Calculated properties

1. PtCoNi2Si4 (Pm, No. 6): PBE volume per atom 12.9 A^3/atom
2. Y4Bi3Sb (Pm-3m, No. 221): PBE lattice constant a 6.295 Å, crystal density 7.352 g/cc, average distance from each atom to its closest neighbor 3.147 Å, shortest center-to-vertex distance in the Bi coordination polyhedron 3.147 Å, longest Bi–X distance (X = first-shell neighbor) 3.147 Å
3. Zr10Al7 (P-31m): BLYP density of electronic states g(E) within roughly 0.4 eV on either side of the Fermi level 1.002 states/eV per atom
4. GeC3O8 (C2, No. 5): SevenNet-l3i5+D3(BJ) (machine-learned potential) bulk modulus B_0 85 GPa
5. CuAu-I ordered Ga0.5In0.5As: revPBE+D3(BJ) calculated energy band gap 0.00 eV [measured: Ga0.5In0.5As (alloy, F-43m): band gap = 0.72 eV (polycrystal, 300 K, direct, n = 5e16 to 2.5e18 cm-3, photoconductivity)]
6. Sb2GaP3 (Imm2), on the lattice of In2GaP3: PBE density of electronic states g(E) within roughly 0.2 eV on either side of the Fermi level 0.500 states/eV per atom
7. MoN (P6_3/mmc, No. 194): r2SCAN volume per atom 10.0 A^3/atom [measured: MoN (P63mc): volume = 10.01 Å³/atom (diffraction)]
8. cubic PbTiO3 (Pm-3m, No. 221): PET-OMAD-S+D3(BJ) (machine-learned potential) min. optical phonon freq. at Γ (imag. as negative) -128.2 1/cm
9. HgO2 (Pa-3, No. 205): PBE (remark: without LO-TO splitting) top zone-centre optical mode 757 1/cm
10. FeGa3 (P4_2/mnm, No. 136), +3% biaxial strain in the (001) plane, other dimensions held: PBE m_e* 1.49 m_e
11. BaH2 (Pnma): PBEsol lattice constant a 6.632 Å, lattice parameter b 4.110 Å, cell parameter along the c axis 7.703 Å, crystal density 4.408 g/cc, average distance from each atom to its closest neighbor 2.625 Å [measured: a = 6.792, b = 4.168, c = 7.858 Å (diffraction, on the paper's own axes), density = 4.15 g/cm³ (distorted PbCl2 type)]
12. MgCdZn2O4 (Pm, No. 6): optB88-vdW formation energy from the elements -1.99 eV per atom
13. Pb3CdS2Te2 (P4/mmm, No. 123): PET-MAD-S 1.6 (machine-learned potential) formation energy from the elements -0.51 eV per atom
14. ZnIn2HfO6 (R-3, No. 148): SevenNet-l3i5 (machine-learned potential) (remark: without LO-TO splitting) top zone-centre optical mode 661 1/cm
15. gamma-WO3, -1.6% uniaxial strain along [001]: PBE (remark: doubtful: the cells may differ in a second way, such as a distortion that only some of them made, so their differences needn't come from the stated change) volume per atom 14.3 A^3/atom [measured: unstrained WO3 (P21/c): volume = 13.24 Å³/atom (diffraction)]
16. cubic Sr2Si (Fm-3m): r2SCAN formation energy from the elements -0.46 eV per atom [measured: Sr2Si (Pnma): formation enthalpy = -119.1 kJ/mol (powder, 298 K, Knudsen effusion mass spectrometry and weight loss)]
17. tetragonal ZrOS (P4/nmm), -1.2% biaxial strain in the (110) plane: r2SCAN m_e* 0.42 m_e
18. BiPSTe2 (R3m, No. 160): MACE-MPA-0+D3(BJ) (machine-learned potential) volume per atom 28.0 A^3/atom
19. Sb2Te3 (R-3m), +2% biaxial strain in the (0001) plane: PBE+D3(BJ) volume per atom 32.0 A^3/atom [measured: unstrained Sb2Te3 (R-3m): volume = 31.97 Å³/atom (302 K, diffraction)]
20. ordered Si2.5Ge0.5N4 (Cc, No. 9), +1% biaxial strain in the (001) plane: HSE06@PBE calculated minimum vertical band gap 5.658 eV
21. TiVO4, two-dimensional structure: PBE density of electronic states g(E) within roughly 0.2 eV on either side of the Fermi level 0.559 states/eV per atom, spin polarisation in the vicinity of the Fermi level 99.95 %
22. ordered Ga0.75Al0.25As (P3m1, No. 156): GFN1-xTB (tight binding) volume per atom 23.4 A^3/atom
23. Y6PbSn (P4/mmm): SevenNet-l3i5 (machine-learned potential) bulk modulus B_0 46 GPa
24. ZnCdCo4O8 (F-43m, No. 216): PBE (remark: doubtful) directionally averaged hole effective mass (harmonic mean) 4.133 m_e